DFT-r2SCAN run on tetragonal W4VSb [P4/nmm] finished: bulk modulus K = 113 GPa
DFT-r2SCAN run on orthorhombic Mn2C [Pbcn] finished: rigidity modulus = 92 GPa, Young's modulus E = 231 GPa
r²SCAN+U run on MnTe2 [P-3m1] finished: density = 6.12 g cm⁻³, energy relative to the most stable decomposition products = 121 meV per atom, density of states at the Fermi level = 0.44 per eV per atom [experiment: MnTe2 (Pa-3): density 6.15 g/cm³ (from lattice constant)]
DFT-r2SCAN run on tetragonal PbNi [P4/nmm] (remark: the magnetic order is undecided) finished: magnetic moment = 0.0 μ_B/atom
r²SCAN+rVV10 run on monoclinic Th3Ba2Na3F18(010) slab [Cm] finished: specific surface energy = 0.9 J/m2
r²SCAN+rVV10 run on trigonal GeSi8C9 [P31m] finished: bulk modulus K = 226 GPa
DFT-r2SCAN run on tetragonal Pd4NaSi4 [I4/m] finished: magnetic moment = 0.0 μ_B/atom
r²SCANh run on Lu2WO6 [P2/c] finished: average volume per atom = 12 Å³ per atom [experiment: volume 11.96 Å³/atom (300 K, diffraction)]
DFT-HSE06 run on monoclinic In2PdRh2S2 [C2/m] finished: calculated band gap = 0.0 eV
a learned potential, on slabs that it relaxed and DFT didn't run on trigonal Sc3NaB4Sb2 [P-3m1] finished: relative area of the predominant {hkl} family on the equilibrium crystal shape (ECS), from MLIP-optimized slabs without DFT reoptimization = 43 %, Wulff shape elongation (MLIP-relaxed slabs, no DFT relaxation) = 1, sphericity Ψ of the Wulff construction from slabs optimized with a machine-learned interatomic potential and not with DFT = 0.87
r²SCAN+U run on monoclinic GeMo7Si16O48 [P2] finished: density = 3.82 g cm⁻³, energy relative to the most stable decomposition products = 81 meV per atom
DFT-r2SCAN run on hexagonal Ru14B9(0001) slab [P-6], slab: large finished: r²SCAN ΔE_ads(N) = -1.46 eV, r²SCAN ΔE_ads(O) = -0.80 eV, r2SCAN adsorption energy of N relative to that of O = -0.67 eV